Computed values

Compound, Symmetry, System, experiment, Functional, Remark, Result
AgPt6Zr, #38, -, -, TM, -, density of electronic states g(E) within roughly 0.4 eV on either side of the Fermi level 0.786 states/eV per atom
CdMg3O7Zn3, #160, -, -, MACE-MPA-0 (machine-learned potential), -, B0 112 GPa
Nb2MoRu4Ag, P4/mmm, -3% biaxial strain in the (001) plane, -, rSCAN, -, density of electronic states g(E) within roughly 0.2 eV on either side of the Fermi level 0.799 states/eV per atom
O3SnTa, #5, "+1.6% (100) biaxial strain, out-of-plane dimension fixed", -, r2SCAN, -, elastic strain energy 3.252 meV/atom; average in-plane stress (tensile positive) 2.272 GPa
Cl6GaRu, #148, (0001) in-plane biaxial strain of -1.5%, -, HSE06, -, maximum spin magnetic moment on a single atom 0.800 μB; elastic strain energy 1.983 meV/atom; average in-plane stress (tensile positive) -1.056 GPa
silver gallium ditelluride, #122, under uniaxial strain of +0.5% in the [110] direction, -, CHGNet 0.3.0 (machine-learned potential), doubtful: it relaxed to a cell whose proportions differ from the given one's by over 8%, elastic strain energy -0.002 meV/atom; uniaxial stress σ (positive in tension) -0.002 GPa
Fe3Ir, #194, (0001) in-plane biaxial strain of +3%, -, MACE-MPA-0 (machine-learned potential), -, average volume per atom 13.1 A^3/atom
F6MoSb, #147, -, -, PBEsol, not the ground state, volumetric mass density 4.227 g/cm3; mean nearest-neighbor separation 2.091 Å; lattice parameter a 5.543 Å; lattice constant c 14.69 Å
GaPd, #221, -, "GaPd (P213): volume 14.68 Å³/atom (295 K, diffraction)", rev-vdW-DF2, -, average volume per atom 15.0 A^3/atom
Nb7Ta2, #12, at 6 gigapascals, -, PET-OMAD-S (machine-learned potential), -, average volume per atom 16.9 A^3/atom
Ni2Te6V, #12, at 6 gigapascals, -, HSE12s, -, net magnetization 0.29 Bohr magnetons per atom
Be3Pb3S2Se4, #8, under uniaxial strain of -1.5% in the [010] direction, -, GLLB-SC, doubtful, conduction-band effective mass 1.07 mₑ
Hf4CO2N, P4/mmm, -, -, MACE-MPA-0 (machine-learned potential), -, Voigt–Reuss–Hill shear modulus 95.87 GPa; polycrystalline Young's modulus (Hill) 255.6 GPa; elastic constant C11 419.1 GPa; elastic constant C12 225.1 GPa; elastic constant C13 148.4 GPa; elastic constant C33 423.5 GPa
Cu4Ga3Zn, #166, lattice fixed to that of Co4ZnGa3, -, HSE06, -, computed band-gap energy 0.00 eV
MgBi2O6, P42/mnm, "+3% uniaxial strain along [110], other dimensions held", -, TM, -, elastic strain energy 8.885 meV/atom; uniaxial stress σ (positive in tension) 7.678 GPa
Sc3Pd, Cmcm, -, -, PBEsol, -, density of electronic states g(E) within roughly 0.2 eV on either side of the Fermi level 1.440 states/eV per atom
Ca2CdCuO4, #65, -, -, PBEsol, -, power reflection coefficient at 589 nm 20.99 %; refractive index n (λ = 589 nm) 1.883; refractive index n (λ = 193 nm) 1.973; imaginary part of the refractive index at 193 nm 0.962
CuPt-ordered AsIn2Sb, -, at 4 gigapascals, -, HSE06, -, density of electronic states g(E) within roughly 0.2 eV on either side of the Fermi level 0.010 states/eV per atom
Co8Ir, #139, at 4 gigapascals, -, PBEsol, -, net magnetization 1.42 Bohr magnetons per atom
CdCl6Sn, #148, -, -, SevenNet-0+D3(BJ) (machine-learned potential), -, "elastic constant C44 16.97 GPa; isotropic Poisson ratio (VRH) 0.286; speed of sound (longitudinal, polycrystalline) 3.732 km s⁻¹; polycrystalline shear wave velocity 2.042 km s⁻¹; Debye temperature ΘD from the average sound velocity 232.1 K"
AsCa2Ni3, #166, -, -, PET-OMat-S (machine-learned potential), -, formation energy from the elements -0.39 eV per atom
Pb2CdZnO2S2, P3m1, -, -, LDA+U, -, computed band-gap energy 1.87 eV
BiFe2Pd9, #139, "I4/mmm-ordered, unlike-pair fraction 56%", -, SevenNet-l3i5 (machine-learned potential), -, formation energy from the elements -0.14 eV per atom
HgMg3Se4, #25, -, -, SevenNet-l3i5 (machine-learned potential), -, "Voigt–Reuss–Hill shear modulus 16.78 GPa; polycrystalline Young's modulus (Hill) 44.58 GPa; isotropic Poisson ratio (VRH) 0.329; speed of sound (longitudinal, polycrystalline) 3.877 km s⁻¹; polycrystalline shear wave velocity 1.959 km s⁻¹; Debye temperature ΘD from the average sound velocity 215.3 K"